First-principles data

- tetragonal K2MnI5Br (I4mm, #107): r2SCAN E_form -1.19 eV atom⁻¹
- triclinic Au6ZnCu2 (P-1, #2): HSE06 E_form -0.11 eV atom⁻¹
- ZrNiGe (P4/nmm): HSE06 (remark: doubtful: it includes the strain energy of another functional's geometry) E_form -0.83 eV atom⁻¹
- orthorhombic Ta3CN2 (Ima2, #46): SevenNet-0 (machine-learned potential) E_form -0.74 eV atom⁻¹
- monoclinic Ag2AuTeSe3Br (Cm, #8): PET-OMat-S (machine-learned potential) E_form -0.13 eV atom⁻¹
- tetragonal Nb8Pd (I4/mmm, #139): r2SCAN E_form -0.10 eV atom⁻¹
- Ti2N (P-31m): HSE06 (remark: doubtful: it includes the strain energy of another functional's geometry) E_form -1.35 eV atom⁻¹ [experimental value: Ti2N (P42/mnm): formation enthalpy = -397.4 kJ/mol (handbook value quoted as experimental)]
- tetragonal LuCo2BGe (I4mm, #107): HSE06 (remark: doubtful: it includes the strain energy of another functional's geometry) E_form -0.34 eV atom⁻¹
- orthorhombic Hf2ZrN (Cmmm, #65): r2SCAN E_form -1.05 eV atom⁻¹
- rhombohedral CdZn2In2O6 (R3m, #160): HSE06 E_form -1.41 eV atom⁻¹
- tetragonal CaV2Ga4 (I4/mmm, #139): HSE06 E_form -0.35 eV atom⁻¹
- TaMoAu2 (Cmmm): AM05 (remark: doubtful: it includes the strain energy of another functional's geometry) E_form 0.08 eV atom⁻¹